We ran PBEsol on Hf incorporated on the Ca sublattice (Hf(Ca)) in C15 Ni2Ca (Fd-3m) (1 in 8) and found that its substitution energy is -0.77 eV.

We ran HSE06@PBE on the (11-20) surface of LaYO3 (P3m1) (7.6 Å film) and found that its computed band gap is 4.28 eV.

We ran PBE on Cl incorporated on the Se sublattice (Cl(Se)) in NbMoS2Se2 (P-6m2) (1 in 8) (remark: doubtful) and found that its density of states within about 0.4 eV of the Fermi level is 0.295 states/eV per atom.

When Sn2GeSi5C4 (Pm) is calculated with PET-MAD-S 1.6 (machine-learned potential), the energy of formation is 0.67 eV/atom.

Experimentally, bulk AlP (F-43m) has a band gap of 2.43 eV. When the (10-10) surface of wurtzite AlP (P63mc) (13.4 Å film) is calculated with HSE06@PBE, the computed band gap is 2.50 eV.

We ran PET-OMat-S (machine-learned potential) on the (11-20) surface of ordered Al0.5Ga0.5N (P3m1) (9.4 Å film) and found that its surface energy is 1.95 J/m2.

When a (110) slab of NaI (about 11 Å thick, with Li for the outermost Na) is calculated with PBEsol, the ionization energy is 5.93 eV.

We ran PBE+D3(BJ) on a two-dimensional (2D) nanosheet of Sc2SeTe2 (R-3m) (1 layer) and found that its ionization energy is 5.10 eV.

We ran PBE on neutral interstitial H (H(i)) in beta-InCl (Cmcm) (24-atom cell) and found that its largest shift of a host atom is 2.256 Å.

When Ti2SnBaO6 (I4mm) is calculated with rSCAN (remark: doubtful), the mean electron mass is 1.12 m_e.

When ordered AlAs0.5P0.25Sb0.25 (Pm) is calculated with r²SCAN (remark: doubtful: it includes the strain energy of another functional's geometry), the energy of mixing from Al4As3Sb and Al4P3Sb in the Pmm2 structure is 4.092 meV/atom.

We ran r²SCAN on the (110) surface of Cu2NbTi (P4mm) (4.4 Å film) and found that its density of states within about 0.2 eV of the Fermi level is 1.024 states/eV per atom.

When a (110) slab of ZnS (about 10 Å thick, with O for the outermost S) is calculated with PBEsol, the ionization energy is 5.51 eV.

Experiment gives Si0.5Ge0.5 (alloy, amorphous) an optical gap of 1.43 eV (film, hydrogenated a-Si,Ge:H, about 50 at.% Ge, magnetron sputtered, Tauc plot). We ran HSE06@PBE on the (11-20) surface of ordered Si0.5Ge0.5 (P3m1) (7.8 Å film, hydrogen-capped) and found that its computed band gap is 1.83 eV.

When a neutral monovacancy (V(Si)) in Si (R-3m) (under +1% of biaxial strain in the (111) plane, 32-atom cell) is calculated with HSE06 (remark: doubtful), the net spin moment of the cell is 0.500 μB and the largest spin moment on one atom is 0.095 μB.

We ran revTPSS on a neutral Nb monovacancy (V(Nb)) (site 2 of 2) in ordered NbW0.5Mo0.5Se4 (Pmm2) (24-atom cell) and found that its density of states within about 0.4 eV of the Fermi level is 0.279 states/eV per atom.

When a neutral O vacancy (site 4 of 4) in Zr2GeSiO8 (Cmm2) (24-atom cell, from the pure elements) is calculated with PBE, the defect formation energy is 4.31 eV.

We ran SevenNet-0 (machine-learned potential) on neutral interstitial B (B(i)) in B4NP3 (Pmm2) (32-atom cell, from the pure elements) and found that its defect formation energy is -0.07 eV.

We ran MEAM (force field) on the (001) surface of Ni3Pt (C2/c) (5.5 Å film) and found that its surface energy is 1.93 J/m2.

When a neutral O monovacancy (V(O)) in ordered Zn0.25Cd0.75O (P-43m) (32-atom cell, from the pure elements) is calculated with PBE, the defect formation energy is 2.31 eV.

When S incorporated on the I sublattice (S(I)) in a sheet of TlLuPI (25% S) is calculated with WC, the computed widest gap near the Fermi level is 1.822 eV and the computed gap between filled and empty levels is 0.000 eV.

When Ga2AlLi3S3Se3 (Cm) is calculated with PBEsol, the volume is 17.3 Å³/atom.

We ran PBE on the (100) surface of Sc4O3Se2S (C2) (4.4 Å film) and found that its electron affinity is 3.65 eV.

We ran PBE on Fe incorporated on the Ni sublattice (Fe(Ni)) (site 1 of 3) in Al7Ni6Ru (P4/mmm) (16.7% Fe) and found that its density of states within about 0.4 eV of the Fermi level is 0.509 states/eV per atom.

When the (11-20) surface of NbHfCN (R3m) (9.6 Å film) is calculated with PBEsol, the work function is 3.19 eV.

When Li4SeSO8 (P-1) is calculated with SevenNet-0 (machine-learned potential), the energy of formation is -1.70 eV/atom.

In the lab, MgSiN2 (Pna21) shows a smallest direct gap of 6.35 eV (film, optical transmittance). We ran HSE06@PBE on the (110) surface of chalcopyrite MgSiN2 (I-42d) (4.9 Å film) and found that its computed smallest direct gap is 3.497 eV.

When the (001) surface of rutile GeO2 (7.2 Å film) is calculated with PBEsol (remark: doubtful), the shortest distance between two atoms is 1.791 Å.

When a neutral Ge-on-C antisite (site 3 of 4) in Si5C4Ge (Cm) (30-atom cell) is calculated with PBEsol, the mean outward shift of the defect site's first shell of neighbours is 0.309 Å and the largest shift of a host atom is 0.349 Å.

We ran PBE on PbZnPF (P4/nmm) (remark: doubtful: the gap is so narrow that the bands may be inverted) and found that its mean electron mass is 0.24 m_e.

We ran r2SCAN+rVV10 on a two-dimensional (2D) nanosheet of 2H-PbI2 (1 layer) and found that its electron affinity is 3.71 eV.

When the (001) surface of Bi2Sn6AuPd (P2) (11.7 Å film) is calculated with r²SCAN (remark: doubtful), the density of states within about 0.2 eV of the Fermi level is 0.426 states/eV per atom.